crystal	space group	functional	compression modulus [GPa]	measured
Ta4ZnB	P4/nbm	r2SCAN meta-GGA	226	-
CaCu3MnRu3O12	R-3	r2SCAN meta-GGA	235	-
Y5AuTe4	I4/m	r2SCAN meta-GGA	59	-
Ag2P3	C2/m	r2SCAN meta-GGA	75	-
Zr2S	P63/mmc	r2SCAN meta-GGA	125	-
ZrTi2	P6/mmm	DFT-LDA	118	-
Ta3Cr3N	Fd-3m	r2SCAN meta-GGA	257	-
Ga14AlCrO24	P1	r2SCAN meta-GGA	184	-
Pb2Ti3O8	C2/m	r²SCAN+rVV10	95	-
Y2CSe	P63/mmc	r²SCAN+rVV10	106	-
FeSiB	Cmcm	r2SCAN meta-GGA	165	-
Sc2InSe4	C2/m	r²SCAN+rVV10	45	-
Ti4NbN5	I4/m	r2SCAN meta-GGA	302	-
Nb5Pd4P4	I4/m	r2SCAN meta-GGA	202	-
IrZn7Ge8As12P4	P1	r2SCAN meta-GGA	72	-
Ca16Cr15TeO48	P-1	r²SCAN+U	190	-
Nb36CuGa17C18	P-6m2	r2SCAN meta-GGA	187	-
ZrSbSe	C2/m	r²SCAN+rVV10	91	-
Ti2CSb	P63/mmc	DFT (PBEsol)	150	-
Sc3Ga2Ge3	Cmcm	r2SCAN meta-GGA	90	-
MgScAlO4	C2/m	r²SCAN+rVV10	181	MgScAlO4 (rhombohedral YbFe2O4-type layered, R-3m): bulk modulus 143 GPa (300 K, high-pressure synchrotron powder XRD)
FeBeB	Pnma	r2SCAN meta-GGA	172	-
Bi3AsTe6	R3m	r²SCAN+rVV10	30	-
BaGe(AsO4)2	C2/m	r2SCAN meta-GGA	69	-
D8m W5Si3	-	r2SCAN meta-GGA	288	-
ErVO3	Pnma	r2SCAN meta-GGA	206	-
rhombohedral BiFeO3	-	r²SCAN+rVV10	122	bulk modulus 100 GPa (powder, synchrotron XRD in a diamond anvil cell at room temperature)
In2SnBr6	P-1	r²SCAN+rVV10	10	-
CaZn2N2	P-3m1	r²SCAN+rVV10	139	-
Y3Ni7Ge4	C2/m	r2SCAN meta-GGA	136	-
Cu5S4	I-42m	r2SCAN meta-GGA	90	-
LuIr2Si	I41/amd	r2SCAN meta-GGA	194	-